Calculated properties

Calculations on AlS4Ta in #65 (-2% uniaxial strain along [100]) with PBEsol yield a longest distance from S to its first shell of neighbours of 2.532 Å and a mean transverse strain of 0.301 %. With SevenNet-0 (machine-learned potential), we obtain for LaLi3PSb in #156 an elastic constant C44 of 21.64 GPa, a Poisson's ratio (Hill average) of 0.303, a longitudinal speed of sound in a polycrystal of 4.388 km/s, a transverse speed of sound in a polycrystal of 2.331 km/s and an elastic Debye temperature of 282.7 K. With PBE, we obtain for B2Nb2Ru5V in #127 a volume of 12.9 Å³ per atom. With HSE06, we obtain for GePbSSe in #31 (+1.5% shear strain between [001] and [100]) a calculated smallest direct gap of 0.737 eV. Calculations on Al2Mo in #139 with PET-OMat-S (machine-learned potential) (remark: without LO-TO splitting) yield a highest zone-center phonon frequency of 335 cm⁻¹. With PBEsol, we obtain for HfO8TaZr2 in #115 (-3% biaxial strain in the (100) plane) an energy relative to the unstrained cell of 21.83 meV/atom and a mean in-plane stress, positive in tension of -10.81 GPa. Calculations on Hf2MgO6Zn in #146 with GLLB-SC yield a mean electron effective mass of 0.48 electron masses. Calculations on ordered Ge0.375Si0.625 in #8 (at 4 GPa) with r2SCAN yield a longest distance from Ge to its first shell of neighbours of 2.409 Å and a change in volume of -4.049 %. With PBEsol, we obtain for a sheet of indium zinc sulfide (+1.2% biaxial strain in its plane) a calculated band gap of 0.00 eV. Calculations on CdZn2Te3 in P3m1 with Stillinger-Weber (force field) yield a volume of 30.1 Å³ per atom. Calculations on W7Mo in C2/m (-2.4% biaxial strain in the (001) plane) with r2SCAN yield a longest distance from W to its first shell of neighbours of 2.795 Å and a strain normal to the (001) plane of 2.159 %. Calculations on NaZn2 in #191 with revPBE (remark: without LO-TO splitting) yield a highest zone-center phonon frequency of 246 cm⁻¹. With GFN1-xTB (tight binding), we obtain for InN in F-43m (+3% uniaxial strain along [110], other dimensions held) (remark: without LO-TO splitting) a highest zone-center phonon frequency of 413 cm⁻¹. Experiment gives InN (F-43m) a highest zone-centre phonon of 457 cm⁻¹ (film, Raman scattering). With GW (G0W0 from PBEsol), we obtain for ordered Cd0.25Zn0.75F2 in #12 a calculated smallest direct gap of 6.483 eV. With PBE, we obtain for ordered Ta1.5Nb0.5Se5 in #99 a density of 4.222 g/cm³, a mean distance to the nearest neighbour of 2.451 Å, a lattice constant a of 6.850 Å, a lattice constant c of 11.95 Å and a mean distance from the Se site to its 2 nearest neighbours of 2.474 Å. With SevenNet-0 (machine-learned potential), we obtain for Mg3N2O8 in #14 a formation energy of -1.26 eV per atom.